| compound | space group | case | functional | remark | static dielectric constant | experimental value |
|---|---|---|---|---|---|---|
| AlYO<sub>3</sub> | R32 | at 6 GPa | GGA-PBEsol | - | 17 | AlYO3 (Pnma) at ambient pressure: static permittivity 16 (300 K, at 10 GHz) |
| B1 MgSe | - | +1.5% uniaxial strain along [110] | GGA-PBEsol | - | 18 | - |
| ordered AlSb<sub>0.75</sub>P<sub>0.25</sub> | P-43m | - | GGA-PBEsol | doubtful | 13 | - |
| ZnO | P6<sub>3</sub>mc | - | GGA-PBE | doubtful | 11 | ZnO (wurtzite, P63mc): static permittivity 8.5 (298 K) |
| rhombohedral NbKO<sub>3</sub> | - | +1% uniaxial strain along [11-20], other dimensions held | GGA-PBE | - | 26 | unstrained NbKO3 (Amm2): static permittivity 700 (293 K, approximate value) |
| BeCd2S2Se | P3m1 | - | GGA-PBE | - | 10 | - |
| SnHfS<sub>4</sub> | P-3m1 | +2.4% biaxial strain in the (0001) plane | PBE+D3(BJ) | - | 24 | - |
| MgKCsS<sub>2</sub> | P-4m2 | - | GGA-PBEsol | - | 9 | - |
| Cs<sub>2</sub>SiF<sub>6</sub> | Fm-3m | - | r2SCAN+D3(BJ)-ATM | - | 5 | - |
| SnPbO<sub>3</sub> | P4mm | on the lattice of PbTiO3 | GGA-PBEsol | doubtful | 112 | unstrained SnPbO3 (phase not stated): static permittivity 12 (ceramic, 293 K, at 1 MHz, high dielectric loss) |
| ZnMg<sub>2</sub>O<sub>3</sub> | P-3m1 | -2.4% biaxial strain in the (0001) plane | GGA-PBEsol | - | 12 | - |
| ordered Mg<sub>0.5</sub>Zn<sub>0.5</sub>O | R3m | at 4 GPa | GGA-PBEsol | - | 7 | - |
| TiGeO<sub>4</sub> | Cmmm | - | GGA-PBEsol | doubtful | 65 | - |
| K<sub>2</sub>Sb<sub>2</sub>Al<sub>2</sub>O<sub>7</sub> | P-3m1 | +3.6% shear strain between [1-100] and [0001] | r2SCAN+D3(BJ)-ATM | - | 7 | - |
| dolomite (MgCaC<sub>2</sub>O<sub>6</sub>) | - | -3.6% biaxial strain in the (0001) plane, other dimensions held | GGA-PBEsol | - | 8 | unstrained MgCaC2O6 (dolomite, R-3): static permittivity 8 |
| AlSb | F-43m | - | GGA-PBE | doubtful | 13 | static permittivity 12.04 |
| LiOH | R3m | -1.5% uniaxial strain along [0001] | r2SCAN meta-GGA | - | 7 | - |
| SnF2 | Fm-3m | - | DFT-LDA | - | 204 | - |
| ScY<sub>2</sub>BN<sub>4</sub> | Cm | - | GGA-PBEsol | - | 15 | - |
| GaAlP2 | P-4m2 | -1% biaxial strain in the (001) plane | GGA-PBE | - | 12 | - |
| wurtzite AlN | P6<sub>3</sub>mc | -4.5% biaxial strain in the (11-20) plane, other dimensions held | GGA-PBE | - | 8 | unstrained AlN (wurtzite, P63mc): static permittivity 9 (at 1 MHz) |
| α-cristobalite GeO<sub>2</sub> | P4<sub>1</sub>2<sub>1</sub>2 | - | GGA-PBEsol | - | 6 | GeO2 (P42/mnm): static permittivity 14.5 (single crystal, in the basal plane, infrared reflectance) |
| Ti<sub>2</sub>SrBaO<sub>6</sub> | Cm | +4.5% biaxial strain in the (001) plane | GGA-PBEsol | doubtful | 37 | unstrained Ba0.5Sr0.5TiO3 (alloy, Pm-3m): static permittivity 1994 (ceramic, 298 K, at 100 MHz) |
| rock-salt CaSe | Fm-3m | +2.4% uniaxial strain along [111] | DFT-LDA | - | 12 | unstrained CaSe (Fm-3m): static permittivity 7.8 |